DFT results

Within PET-OMat-S (machine-learned potential), LiY3Pd2Mg2 (R-3m) (remark: without LO-TO splitting) is found to have a top optical phonon of 368 cm⁻¹.
Within SCAN, WAs (I41md) is found to have a volume of 16 Å³ per atom.
Within r2SCAN+rVV10, Nb2MoRu3Si3 (Amm2) is found to have a calculated band gap of 0.0 eV.
Within PET-OMAD-S (machine-learned potential), wurtzite GaSb (P63mc) is found to have a volume of 28 Å³ per atom.
Hf5CN4 (R-3m, no. 166) was studied in MACE-MPA-0 (machine-learned potential), where its lowest optical phonon at the zone centre (negative if imaginary) equals 70.56 cm⁻¹.
rhodochrosite (manganese carbonate) ((10-10) in-plane biaxial strain of -1.5%) was studied in r²SCAN, where its volume equals 10 Å³ per atom. In experiments on unstrained MnCO3 (R-3c), the volume is 10.28 Å³/atom (diffraction).
Sc3Ga2AlN6 (Cm, no. 8) ((100) in-plane biaxial strain of -0.8%) was studied in r²SCAN, where its mean electronic relative permittivity equals 5.820 and its long-wavelength refractive index (mean over directions) equals 2.413.
Hf3Si3P8 (C2, no. 5) was studied in PET-OMat-S+D3(BJ) (machine-learned potential), where its shear modulus (Hill average) equals 36.55 GPa, its Young's modulus (Hill average) equals 94.70 GPa, its Poisson's ratio (Hill average) equals 0.295, its longitudinal speed of sound in a polycrystal equals 4.853 km/s, its transverse speed of sound in a polycrystal equals 2.616 km/s and its elastic Debye temperature equals 324.3 K.
Within WC, ScInN2 (R-3m, no. 166) is found to have a calculated smallest direct gap of 1.336 eV.
GeSi3C4 (P3m1, no. 156) ((0001) in-plane biaxial strain of -1%) was studied in PBEsol, where its strain normal to the (0001) plane equals 0.228 %.
titanium dioxide (P6_422, no. 181) was studied in MS2, where its calculated smallest direct gap equals 3.872 eV. Measurements on TiO2 (anatase, I41/amd) find a smallest direct gap of 3.98 eV (experiment quoted from earlier work).
Within GW (G0W0 from PBEsol), rock-salt MgS (Fm-3m) (+2% biaxial strain in the (001) plane, other dimensions held) is found to have a calculated band gap of 4.0 eV.
TiSn3S4Se4 (C2/m, no. 12) ((010) in-plane biaxial strain of +2%) was studied in LDA, where its density of states within about 0.4 eV of the Fermi level equals 0.334 states/eV per atom, its energy relative to the unstrained cell equals 4.148 meV/atom and its mean in-plane stress, positive in tension equals 1.359 GPa.
Within PBE, In3GaTe2Se2 (F222, no. 22) ((100) in-plane biaxial strain of +1.5%) is found to have a longest distance from Te to its first shell of neighbours of 2.841 Å and a strain normal to the (100) plane of -0.614 %.
InGaSe2 (P4/mmm, no. 123) was studied in RPBE, where its density of states within about 0.2 eV of the Fermi level equals 0.446 states/eV per atom.
Ga4Al2SbAs5 (P3m1) was studied in MACE-MPA-0 (machine-learned potential) (remark: without LO-TO splitting), where its top optical phonon equals 330 cm⁻¹.
Within LAK, lithium gallate (P4/mmm, no. 123) (ε_[001] = -0.8%, uniaxial) is found to have a volume of 8 Å³ per atom. Measurements on unstrained LiGaO2 (Pna21) find a volume of 10.75 Å³/atom (diffraction).
Within r²SCAN, RuNiGeSi (Pmn2_1, no. 31) (ε_[100] = -2%, uniaxial) is found to have a volume of 13 Å³ per atom.
ScBiAl2O6 (P-3m1, no. 164) was studied in MACE-MPA-0 (machine-learned potential) (remark: without LO-TO splitting), where its top optical phonon equals 766 cm⁻¹.
tungsten(VI) oxide (Pm-3m, no. 221) was studied in GW (G0W0 from PBE), where its calculated band gap equals 1.0 eV. Experimentally, WO3 (P21/c) has a band gap of 2.7 eV.
In2AlGaP3As (Pmm2, no. 25) was studied in SevenNet-0+D3(BJ) (machine-learned potential), where its volume equals 23 Å³ per atom.
Within HSE06@PBE, ZrSiC2 (P3m1, no. 156) (remark: doubtful: the step to a band edge, which was taken from another method's bands, may not hold here) is found to have a calculated band gap of 0.8 eV.
Ca2AuN (Fm-3m) (at 10 GPa) was studied in PBEsol, where its calculated smallest direct gap equals 0.688 eV.
Eu2Pt7In16 (Cmmm, no. 65) was studied in PBE+U, where its net moment equals 0.6 μB per atom.